Computed values

KSeO4 in P-1, +0.75% uniaxial strain along [100]
functional: GGA-PBEsol
energy relative to the unstrained cell: -0.023 meV/atom
uniaxial stress, positive in tension: 0.112 GPa

Ga₂Ca₂O₅ in Ima2, -2% biaxial strain in the (001) plane
functional: HSE06 hybrid DFT
calculated band gap: 4.31 eV

In₃Zn₃Ir₄ in P2/m, on the lattice of Ir4In3Pb3
functional: r2SCAN meta-GGA
mean distance to the nearest neighbour: 2.733 Å
mean distance from the Zn site to its first shell of neighbours: 2.977 Å

Ba2Ni4Sn3Bi in P-4m2
functional: GGA-PBEsol
volume: 21.9 Å³ per atom

GaScBr₆ in Fm3̄m
functional: GGA-PBEsol
remark: without LO-TO splitting
highest zone-center phonon frequency: 223 cm⁻¹

In₂AlSe₃ in P1
functional: SevenNet-0+D3(BJ) (machine-learned potential)
volume: 28.1 Å³ per atom

PtAlIn in P4/nmm, +2.25% uniaxial strain along [100]
functional: rev-vdW-DF2
volume: 20.0 Å³ per atom

Mn4GaSn3 in R3
functional: r2SCAN meta-GGA
net magnetic moment: 1.69 μB per atom

Ba2Nb5O9 in P4/mmm, +2% biaxial strain in the (001) plane
functional: r2SCAN meta-GGA
lattice constant a: 4.263 Å
lattice constant c: 12.09 Å
density: 6.674 g/cm³
mean distance to the nearest neighbour: 2.177 Å
shortest distance from Ba to its first shell of neighbours: 2.857 Å
longest distance from Ba to its first shell of neighbours: 3.016 Å
lab value: unstrained Ba2Nb5O9 (P4/mmm): a = 4.17, c = 12.228 Å (diffraction)

Si3Ge5O16 in P1, at 1.5 GPa
functional: r2SCAN meta-GGA
mean electron effective mass: 0.45 electron masses

ScYSe₂O₆F₂ in Pm, +0.8% biaxial strain in the (010) plane
functional: GGA-PBEsol
calculated smallest direct gap: 3.716 eV

IrNiCu2 in C2/m, -1% biaxial strain in the (100) plane
functional: r2SCAN meta-GGA
volume: 11.9 Å³ per atom

UWB4 in Cmmm, +2% biaxial strain in the (001) plane
functional: AM05+SOC
calculated band gap: 0.00 eV

SnPtO4 in Cmmm
functional: rev-vdW-DF2
formation energy: -1.21 eV per atom

YLaBa₈Se₁₀ in P4
functional: GGA-PBEsol
volume: 32.7 Å³ per atom

Mg6BiSbN in F-43m, +1% biaxial strain in the (001) plane
functional: r2SCAN meta-GGA
density: 4.555 g/cm³
mean distance to the nearest neighbour: 2.386 Å
shortest distance from Sb to its first shell of neighbours: 3.149 Å
longest distance from Sb to its first shell of neighbours: 3.191 Å
strain normal to the (001) plane: -1.719 %